First-principles data

formula	space group	case	experimental value	method	remark	result
rubidium copper cobalt fluoride Rb4Cu3CoF12	Amm2	-	-	PBE+U	-	lattice constant a 4.164 Å; unit-cell edge length b 8.290 Å; unit cell dimension c 16.68 Å
rutile GeO2	P42/mnm	+0.5% biaxial strain in the (001) plane	unstrained GeO2 (rutile, P42/mnm): a = 4.395, c = 2.859 Å, density = 6.2777 g/cm³ (298 K, X-ray density)	DFT-PBE	-	lattice constant a 4.509 Å; unit cell dimension c 2.899 Å; mass density 5.896 g/cc; average nearest-neighbor distance 1.900 Å; shortest Ge–X distance (X in the first shell) 1.900 Å; longest Ge–neighbour distance in the first coordination sphere 1.961 Å
Ti-Ta-W-Mo compound TiTaW2Mo4	R-3m	-1% biaxial strain in the (0001) plane	-	DFT-PBEsol	-	lattice constant a 4.409 Å; unit cell dimension c 22.09 Å; mass density 13.13 g/cc; average nearest-neighbor distance 2.705 Å; shortest Ta–X distance (X in the first shell) 2.710 Å; longest Ta–neighbour distance in the first coordination sphere 2.768 Å
W2Mo2S3Se5	P3m1	-	-	PBE+D3(BJ)	-	lattice constant a 3.230 Å; unit cell dimension c 25.00 Å; mass density 7.720 g/cc; average nearest-neighbor distance 2.470 Å
TiMoS2Se2	P3m1	-	-	PBE+D3(BJ)	-	lattice constant a 3.287 Å; unit cell dimension c 24.35 Å; mass density 5.331 g/cc; average nearest-neighbor distance 2.464 Å; shortest S–X distance (X in the first shell) 2.393 Å; longest S–neighbour distance in the first coordination sphere 2.425 Å
titanium aluminum carbide Ti3Al3C5	P63/mmc	+1% biaxial strain in the (0001) plane	-	DFT-r2SCAN	-	lattice constant a 3.245 Å; unit cell dimension c 26.08 Å; mass density 3.975 g/cc; average nearest-neighbor distance 2.065 Å; shortest Al–X distance (X in the first shell) 1.873 Å; longest Al–neighbour distance in the first coordination sphere 2.027 Å
Co3NiSi8	Cmmm	+1.5% uniaxial strain along [100]	-	DFT-PBE	-	lattice constant a 7.698 Å; unit-cell edge length b 10.65 Å; unit cell dimension c 3.797 Å; mass density 4.910 g/cc; average nearest-neighbor distance 2.320 Å; shortest Co–X distance (X in the first shell) 2.317 Å
As3 Fe9 P2 Sr1	P63/mmc	-	-	DFT-PBE	-	lattice constant a 6.915 Å; unit cell dimension c 10.23 Å
As1 Nb1 O10 Ta2	Amm2	-	-	DFT-PBE	-	lattice constant a 7.023 Å; unit-cell edge length b 7.034 Å; unit cell dimension c 9.276 Å; mass density 4.999 g/cc; average nearest-neighbor distance 1.822 Å; shortest O–X distance (X in the first shell) 1.718 Å
Al1 As1 In1 Sb1	Pmm2	+1% biaxial strain in the (001) plane	-	DFT-PBE	-	lattice constant a 4.388 Å; unit-cell edge length b 4.431 Å; unit cell dimension c 6.121 Å; mass density 4.722 g/cc; average nearest-neighbor distance 2.623 Å; shortest Al–X distance (X in the first shell) 2.556 Å
copper indium aluminum oxide Cu4In3AlO8	P2/m	-	-	DFT-r2SCAN	-	lattice constant a 5.560 Å; unit-cell edge length b 3.183 Å; unit cell dimension c 11.67 Å; mass density 6.128 g/cc; average nearest-neighbor distance 1.907 Å; conventional-cell β 98.73 °
dysprosium zirconium chromium arsenide Dy3Zr7Cr3As3	P-62m	-	-	DFT-PBE	-	lattice constant a 8.223 Å; unit cell dimension c 5.829 Å
sodium silver iron oxide Na3AgFeO3	Cc	-	-	PBE+U	-	lattice constant a 11.50 Å; unit-cell edge length b 5.721 Å; unit cell dimension c 8.493 Å; conventional-cell β 113.0 °
Al2 C2 Cd3 Ge3	P-6m2	at 3 GPa	-	DFT-r2SCAN	-	lattice constant a 3.756 Å; unit cell dimension c 14.96 Å; mass density 5.749 g/cc; average nearest-neighbor distance 2.228 Å
Ag-Ga-Sn compound AgGaSn	I4mm	-	-	DFT-PBEsol	-	lattice constant a 3.133 Å; unit cell dimension c 12.21 Å; mass density 8.216 g/cc; average nearest-neighbor distance 2.885 Å; shortest Ga–X distance (X in the first shell) 2.793 Å; longest Ga–neighbour distance in the first coordination sphere 3.176 Å
ordered Hf0.75Zr0.25O2	P-42m	+0.8% biaxial strain in the (001) plane	-	DFT-PBE	-	lattice constant a 5.142 Å; unit cell dimension c 5.234 Å; mass density 9.054 g/cc; average nearest-neighbor distance 2.082 Å; shortest Zr–X distance (X in the first shell) 2.087 Å; longest Zr–neighbour distance in the first coordination sphere 2.087 Å
tantalum vanadium molybdenum oxide TaVMoO8	Cm	-1% uniaxial strain along [001]	-	DFT-r2SCAN	-	lattice constant a 19.93 Å; unit-cell edge length b 3.739 Å; unit cell dimension c 3.918 Å; mass density 5.186 g/cc; average nearest-neighbor distance 1.782 Å; shortest V–X distance (X in the first shell) 1.593 Å
V5CN4	R-3m	at 9 GPa	-	DFT-r2SCAN	-	lattice constant a 2.882 Å; unit cell dimension c 35.30 Å; mass density 6.334 g/cc; average nearest-neighbor distance 2.024 Å; shortest N–X distance (X in the first shell) 2.024 Å; longest N–neighbour distance in the first coordination sphere 2.085 Å
lanthanum yttrium oxide LaYO3	P3m1	-1.5% uniaxial strain along [1-100]	-	DFT-PBE	-	lattice constant a 3.786 Å; unit cell dimension c 6.067 Å; mass density 5.999 g/cc; average nearest-neighbor distance 2.326 Å; shortest Y–X distance (X in the first shell) 2.233 Å; longest Y–neighbour distance in the first coordination sphere 2.248 Å
ordered In1.5Ga0.5O3	R3	-3% biaxial strain in the (0001) plane	-	DFT-PBE	-	lattice constant a 5.291 Å; unit cell dimension c 14.87 Å; mass density 7.050 g/cc; average nearest-neighbor distance 2.050 Å; shortest In–X distance (X in the first shell) 2.107 Å; longest In–neighbour distance in the first coordination sphere 2.284 Å
ordered Mg0.5Zn0.5O	Cm	at 6 GPa	-	DFT-PBEsol	-	lattice constant a 11.49 Å; unit-cell edge length b 3.233 Å; unit cell dimension c 5.538 Å; mass density 4.457 g/cc; average nearest-neighbor distance 1.939 Å; shortest Zn–X distance (X in the first shell) 1.935 Å
C2 Si1 Ti1	P3m1	P3m1 order with 25% unlike pairs	-	DFT-PBE	-	lattice constant a 3.212 Å; unit cell dimension c 10.60 Å; mass density 3.507 g/cc; average nearest-neighbor distance 1.942 Å
Ca1 Fe1 O1 S1	Cmc21	at 4 GPa	-	DFT-PBE	-	lattice constant a 3.699 Å; unit-cell edge length b 6.420 Å; unit cell dimension c 10.80 Å; mass density 3.730 g/cc; average nearest-neighbor distance 2.054 Å; shortest S–X distance (X in the first shell) 2.233 Å
2H-SiC	P63mc	-1% uniaxial strain along [11-20]	unstrained SiC (2H wurtzite, P63mc): a = 3.079, c = 5.053 Å (single crystal, X-ray diffraction), density = 3.2 g/cm³ (single crystal, X-ray density, X-ray diffraction)	DFT-PBEsol	-	lattice constant a 3.075 Å; unit cell dimension c 5.055 Å; mass density 3.237 g/cc; average nearest-neighbor distance 1.877 Å; shortest C–X distance (X in the first shell) 1.877 Å; longest C–neighbour distance in the first coordination sphere 1.897 Å
CdMnSeTe	R3m	+1% uniaxial strain along [0001]	-	DFT-PBEsol	not the ground state	lattice constant a 4.349 Å; unit cell dimension c 21.34 Å; mass density 5.330 g/cc; average nearest-neighbor distance 2.625 Å; shortest Se–X distance (X in the first shell) 2.580 Å; longest Se–neighbour distance in the first coordination sphere 2.637 Å
C54 TiSi2	Fddd	-	a = 4.8, b = 8.27, c = 8.55 Å (quoted from Rosenkranz and Frommeyer, on the paper's own axes), density = 4.12 g/cm³ (C54, calculated from lattice constants, X-ray)	DFT-PBE	-	lattice constant a 4.808 Å; unit-cell edge length b 8.271 Å; unit cell dimension c 8.559 Å; mass density 4.061 g/cc; average nearest-neighbor distance 2.542 Å; shortest Ti–X distance (X in the first shell) 2.557 Å
Ba4HfO6	R-3c	+1% uniaxial strain along [0001]	-	DFT-PBEsol	-	lattice constant a 10.30 Å; unit cell dimension c 12.97 Å; mass density 6.890 g/cc; average nearest-neighbor distance 2.348 Å; shortest Hf–X distance (X in the first shell) 2.117 Å; longest Hf–neighbour distance in the first coordination sphere 2.117 Å
L12 LaSn3	Pm-3m	-	a = 4.774 Å (quoted from Gambino et al.)	DFT-PBEsol	-	lattice constant a 4.732 Å; mass density 7.760 g/cc; average nearest-neighbor distance 3.346 Å; shortest Sn–X distance (X in the first shell) 3.346 Å; longest Sn–neighbour distance in the first coordination sphere 3.346 Å
Er-Fe-Ni-Ga compound Er4FeNi6Ga6	Im-3m	-	-	DFT-PBE	-	lattice constant a 8.258 Å
manganese vanadium oxide MnVO4	Cmmm	+2% biaxial strain in the (001) plane	-	DFT-PBE	-	lattice constant a 6.481 Å; unit-cell edge length b 6.565 Å; unit cell dimension c 2.825 Å; mass density 4.694 g/cc; average nearest-neighbor distance 1.908 Å; shortest V–X distance (X in the first shell) 1.908 Å
Pb3HgMgTe5	R3m	+2.4% uniaxial strain along [0001]	-	DFT-PBE	-	lattice constant a 4.473 Å; unit cell dimension c 56.53 Å; mass density 7.550 g/cc; average nearest-neighbor distance 3.148 Å; shortest Pb–X distance (X in the first shell) 3.241 Å; longest Pb–neighbour distance in the first coordination sphere 3.320 Å
CoPt2NiSi2	R3m	at 20 GPa	-	DFT-r2SCAN	-	lattice constant a 3.760 Å; unit cell dimension c 18.47 Å; mass density 12.43 g/cc; average nearest-neighbor distance 2.221 Å; shortest Co–X distance (X in the first shell) 2.162 Å; longest Co–neighbour distance in the first coordination sphere 2.277 Å